Computed values

FeMg3S8 [No. 148] / MACE-MPA-0 (machine-learned potential) / incompressibility: 70 GPa
GeSi2Sn [No. 6], ε_biax = +4.5% in the (010) plane, all other strains zero / r²SCAN / wavenumber of the lowest-lying optical phonon at the Brillouin zone centre (negative if imaginary): 57.20 1/cm
AlBSb2 [No. 160], (0001) plane strained biaxially by -1% / GGA-PBE / V/N: 24 Å³ per atom
H12CuSnN2O6 [P-1], +3% biaxial strain in the (100) plane / rev-vdW-DF2 / V/N: 8 Å³ per atom [experimental value: unstrained H12CuSnN2O6 (P-1): volume 7.88 Å³/atom (diffraction)]
Nb2C (niobium hemicarbide) [No. 62], uniaxial [010] strain of +0.8% / TPSS / D(E) averaged from about 0.4 eV below to about 0.4 eV above EF: 0.444 states/eV per atom
K2Ag2SeTe [P4mm], +1% biaxial strain in the (001) plane / HSE / theoretical E_gap: 1.3 eV
Hg3S2Se [P3m1] / r²SCAN (remark: doubtful) / formation energy: -0.2 eV per atom
Ge2Si2TaZr [No. 5] / MACE-MPA-0 (machine-learned potential) / formation energy: -0.4 eV per atom
1T-platinum disulphide / vdW-DF-C09 (remark: doubtful: it relaxed to a cell whose proportions differ from the given one's by over 8%) / V/N: 17 Å³ per atom [experimental value: volume 18.26 Å³/atom (diffraction)]
AlFeLa2O6 [No. 148] / GGA-PBEsol / formation energy: -2.9 eV per atom
GeCrTe3 [R-3], -1% biaxial strain in the (0001) plane / DFT-LDA / largest atomic spin magnetic moment: 3.420 μ_B [experimental value: unstrained GeCrTe3 (layered van der Waals crystal, ferromagnetic, R-3): ordered moment 3 μB (single crystal, for Cr, 10 K, magnetization)]
MgZnO2 [P4/mmm] / GGA-PBEsol / theoretical E_gap: 1.6 eV [experimental value: Mg0.5Zn0.5O (alloy): band gap 4.5 eV (film, metastable solid solution)]
GeO4Si [No. 109] / r²SCAN / V/N: 9 Å³ per atom
Cd5S4Se [R3m] / PBE+D3 (remark: doubtful: it includes the strain energy of another functional's geometry) / formation energy: -0.7 eV per atom
Cu2NiSn [Fm-3m] / LAK / D(E) averaged from about 0.2 eV below to about 0.2 eV above EF: 0.403 states/eV per atom / mean magnitude of the group velocity on the Fermi surface: 7.971 10⁵ m/s
GaInS2 [No. 6] / PET-MAD-S 1.6+D3(BJ) (machine-learned potential) / formation energy: -0.8 eV per atom
AlNi2W [No. 225] / GGA-PBE / incompressibility: 212 GPa
TiW2NbS8 [P3m1] / GFN1-xTB (tight binding) / D(E) averaged from about 0.4 eV below to about 0.4 eV above EF: 0.478 states/eV per atom
Al3As2Sb [No. 119] / PBE+D3(BJ) (remark: doubtful: it includes the strain energy of another functional's geometry) / formation energy: -0.3 eV per atom
GaSb3Se4Te2, two-dimensional (2D) nanosheet, under an in-plane biaxial strain of +1.5% / GGA-PBE (remark: without LO-TO splitting) / top zone-centre optical mode: 238 1/cm
TiSTe, sheet, +3% biaxial strain in its plane / GGA-PBEsol / strain energy per atom: 13.22 meV per atom / average in-plane stress (tensile positive): 1.948 N/m
MoO3S6W2 [No. 65], P = 3 GPa / GGA-PBE / D(E) averaged from about 0.4 eV below to about 0.4 eV above EF: 0.303 states/eV per atom
Ge2HfO8Zr [No. 12], uniaxial [010] strain of +0.5% / MACE-MPA-0 (machine-learned potential) / strain energy per atom: 0.250 meV per atom / uniaxial stress (tension positive): 1.407 GPa
Pb2SeTe [No. 6], ε_biax = +3% in the (010) plane, all other strains zero / GGA-PBE (remark: doubtful) / strain energy per atom: 11.53 meV per atom